When NbTaSr2N2O4 (space group I4, tetragonal) is calculated with PBEsol, the volume is 13.0 Å³ per atom.

We ran PBEsol on ZnLaPO (space group P4/nmm, tetragonal) and found that its volume is 17.5 Å³ per atom.

We ran PBEsol on Ir2Pd2CoNi3Si4 (space group Fmm2) and found that its volume is 12.2 Å³ per atom.

We ran MACE-MPA-0 (machine-learned potential) on Sc4C2SSe (space group P-6m2, hexagonal) and found that its volume is 15.9 Å³ per atom.

We ran PBEsol on NiCoPdPt3Si6 (space group Pm, monoclinic) and found that its volume is 13.2 Å³ per atom.

We ran r2SCAN+SOC on the tin germanide SnGe3 (space group Cmcm, orthorhombic) and found that its volume is 25.8 Å³ per atom.

We ran PBEsol on ZnMgHg2Cd4Te8 (space group P1, triclinic) and found that its volume is 33.4 Å³ per atom.

We ran Stillinger-Weber (force field) on Cd2HgSSe2 (space group P1, triclinic) and found that its volume is 26.8 Å³ per atom.

We ran r2SCAN on the Ca-Zn-Al-Sn compound Ca2Zn4AlSn3 (space group C222, orthorhombic) and found that its volume is 22.0 Å³ per atom.

We ran PET-MAD-S 1.6 (machine-learned potential) on the scandium telluride ScTe4 (space group P4/mcc, tetragonal) and found that its volume is 32.0 Å³ per atom.

We ran vdW-DF2 on indium monotelluride (space group R-3m, rhombohedral) and found that its volume is 41.6 Å³ per atom. When InTe (Fm-3m) is measured, the volume is 29.22 Å³/atom (diffraction).

We ran SevenNet-l3i5+D3(BJ) (machine-learned potential) on Mo5S7SeTe2 (space group Cm, monoclinic) and found that its volume is 18.8 Å³ per atom.

When Cd2Cs2SPo2 (space group C2/m, monoclinic) is calculated with r2SCAN, the volume is 40.0 Å³ per atom.

When the titanium aluminum cadmium phosphide Ti12Al3CdP2 (space group P-6, hexagonal) is calculated with PBEsol, the volume is 16.1 Å³ per atom.

We ran r2SCAN on the cadmium mercury zinc telluride CdHg2Zn2Te5 (space group I-4m2, tetragonal) and found that its volume is 32.5 Å³ per atom.

When zinc selenide (space group Cmc2_1, orthorhombic) is calculated with PBEsol, the volume is 22.4 Å³ per atom. As measured, ZnSe (F-43m) has a volume of 22.76 Å³/atom (diffraction).

When TaNb2Mn3 (space group P4/mmm) is calculated with PET-OMat-S (machine-learned potential), the volume is 14.4 Å³ per atom.

When the Cu-Ag-Al compound Cu4Ag4Al (space group Cm, monoclinic) is calculated with EAM (force field), the volume is 15.1 Å³ per atom.

We ran PET-OMAD-S (machine-learned potential) on the tungsten molybdenum carbide WMo3C4 (space group Pmn2_1, orthorhombic) and found that its volume is 10.2 Å³ per atom.

When the strontium palladium gold silicide SrPdAuSi2 (space group I-4m2, tetragonal) is calculated with r2SCAN, the volume is 19.1 Å³ per atom.

We ran r2SCAN on the zirconium titanium germanide Zr3TiGe2 (space group Fmm2, orthorhombic) and found that its volume is 19.1 Å³ per atom.

We ran MACE-MPA-0+D3(BJ) (machine-learned potential) on the scandium gallium nitride Sc3Ga5N8 (space group I-4m2, tetragonal) and found that its volume is 12.4 Å³ per atom.

When the La-Pd-Pt-Ga compound La3PdPt3Ga4 (space group Imm2, orthorhombic) is calculated with PBEsol, the volume is 20.7 Å³ per atom.

When the Ta-W-Ru compound Ta5W4Ru (space group P4/mmm, tetragonal) is calculated with PBEsol, the volume is 16.3 Å³ per atom.